GaSc$_{3}$O [Pm$\bar{3}$m, #221] by PBEsol (remark: without LO-TO splitting) => highest optical phonon frequency at Γ 534 cm⁻¹
Pb$_{6}$SiO$_{8}$ [F$\bar{4}$3m, #216] by PBEsol => mean high-frequency relative permittivity 5.296, long-wavelength refractive index n$_{∞}$ averaged over polarisation directions 2.301, birefringence Δn (n$_{e}$ − n$_{o}$) 0.000
La$_{2}$SrF$_{8}$ [C2/m, #12] by r²SCAN => frequency of the highest optical mode at Γ in the computed cell 420.6 cm⁻¹
Y$_{2}$NBi [P4/nmm, #129], biaxial ε$_{∥}$ = +2%, (110) plane by TM => mean atomic volume 23.8 Å³/atom
AlB3N4 [P-4m2], -1.5% uniaxial strain along [110] by HSE06 => calculated direct band gap 4.920 eV
ZrSn3S6Se2 [C2/m] by PET-OMat-S (machine-learned potential) => ΔH$_{f}$ -0.60 eV atom⁻¹
CsAuBr6 [R-3] by r2SCAN+D3(BJ)-ATM => mean atomic volume 32.4 Å³/atom
HgSnS$_{2}$ [R3m, #160] by r²SCAN => electron band mass 0.18 m₀
BaAg2ZnSn [Imm2] by PET-OMat-S (machine-learned potential) => ΔH$_{f}$ -0.29 eV atom⁻¹
CdSn$_{2}$Pb$_{2}$Te$_{5}$ [P3m1, #156] by r²SCAN => lowest ω$_{opt}$(Γ) (< 0 if imaginary) 18.60 cm⁻¹
InHfSc$_{2}$C [P4/mmm, #123], +1% axial strain in the [110] direction by r²SCAN => mean atomic volume 18.6 Å³/atom
Zn$_{3}$PbTeSe$_{3}$ [Pm, #6] by r2SCAN+SOC => mean atomic volume 27.0 Å³/atom
Ag$_{2}$CaGe [R$\bar{3}$m, #166] by PBEsol => elastic stiffness c13 31.08 GPa, elastic stiffness c33 30.26 GPa, elastic stiffness c44 17.74 GPa, direction-averaged Drude plasma frequency 4.322 eV, ab-plane unscreened plasma frequency 4.793 eV, Drude plasma frequency for light polarized along c 3.176 eV
InGa$_{3}$AsBi$_{3}$ [Amm2, #38], keeping the InAl$_{3}$AsBi$_{3}$ lattice by MACE-MPA-0 (machine-learned potential) (remark: without LO-TO splitting) => highest optical phonon frequency at Γ 201 cm⁻¹
Li5H4F [C2/m] by SevenNet-l3i5 (machine-learned potential) (remark: without LO-TO splitting) => highest optical phonon frequency at Γ 1139 cm⁻¹
InGa5ScSb7 [R3m] by PET-OMat-S+D3(BJ) (machine-learned potential) (remark: without LO-TO splitting) => highest optical phonon frequency at Γ 250 cm⁻¹
Cu2ZnSnSe4 [I-42m], -1.6% uniaxial strain along [110] by HISS => calculated direct band gap 1.201 eV, E$_{strain}$ 1.696 meV per atom, longitudinal stress in uniaxial tension (+) or compression (−) -1.440 GPa [experimental value: unstrained Cu2ZnSnSe4 (I-4): band gap = 1.0 eV]
PbCsO$_{6}$I [P312, #149] by mBJ => calculated VBM–CBM gap 2.95 eV
MgWO4 [I41/a] by PET-OMat-S (machine-learned potential) => frequency of the highest optical mode at Γ in the computed cell 839.0 cm⁻¹
Zn$_{5}$CdSe$_{6}$ [P$\bar{4}$m2, #115] by LDA => calculated VBM–CBM gap 0.83 eV [experimental value: Zn5CdSe6 (alloy, F-43m): band gap = 2.43 eV (295 K, free-exciton photoluminescence)]
A15 SnTa$_{3}$ by PET-OMat-S (machine-learned potential) => mean atomic volume 18.8 Å³/atom [experimental value: volume = 18.36 Å³/atom (diffraction)]
SrZn2F6 [P-31m], +2% uniaxial strain along [1-100] by PBEsol => mean atomic volume 14.1 Å³/atom
CoSi [Immm, #71], keeping the RuSi lattice by r²SCAN (remark: doubtful: differences from other cells or methods may come from unequal k-meshes, smearings or other settings) => lowest ω$_{opt}$(Γ) (< 0 if imaginary) 154.6 cm⁻¹
Zn$_{3}$Mg$_{2}$Se$_{3}$TeS [Cm, #8] by HSE06 => lattice parameter a 13.78 Å, b 4.111 Å, cell length c 10.14 Å, D$_{calc}$ 4.290 g/cc, average nearest-neighbor distance ⟨d$_{NN}$⟩ 2.468 Å, lattice parameter β (conventional cell) 120.3 °
CaZrGe2O7 [C2] by LDA => mean atomic volume 13.1 Å³/atom
AlIn$_{3}$As$_{2}$Sb$_{2}$ [Pmm2, #25], +1% axial strain in the [010] direction by PBEsol => lowest ω$_{opt}$(Γ) (< 0 if imaginary) 34.87 cm⁻¹
HgCd$_{2}$MgS$_{4}$ [I$\bar{4}$2m, #121], biaxial ε$_{∥}$ = +1%, (001) plane by PBEsol (remark: doubtful) => mean high-frequency relative permittivity 6.316, long-wavelength refractive index n$_{∞}$ averaged over polarisation directions 2.513
PdPtRuV [Pmmm, #47], keeping the TaRuPtPd lattice by SCAN => mean density of states in a window of roughly ±0.2 eV centred on E$_{F}$ 0.987 states/eV per atom, ⟨v$_{F}$⟩ 2.936 10⁵ m/s
ZnCu$_{6}$Ni [P4/mmm, #123] by PBEsol => calculated VBM–CBM gap 0.00 eV
Ga$_{7}$PAs$_{4}$Sb$_{2}$ [R3m, #160] by PET-MAD-S 1.6 (machine-learned potential) => directionally averaged lattice thermal conductivity κ$_{L}$ at 300 K 19.00 W m-1 K-1, lattice contribution to the thermal conductivity normal to the c axis at 300 K 22.14 W m-1 K-1, κ$_{ph}$ ∥ c at 300 K 12.71 W m-1 K-1, mean phonon thermal conductivity κ$_{ph}$ at 300 K, excluding phonon-isotope scattering 19.40 W m-1 K-1
Sr$_{6}$S$_{5}$Se [C2/m, #12], +2.25% equibiaxial strain in (001), other strain components zero by PBEsol (remark: without LO-TO splitting) => highest optical phonon frequency at Γ 223 cm⁻¹
half-Heusler TiPtGe [F-43m], +1.5% uniaxial strain along [110], other dimensions held by r²SCAN (remark: without LO-TO splitting) => highest optical phonon frequency at Γ 243 cm⁻¹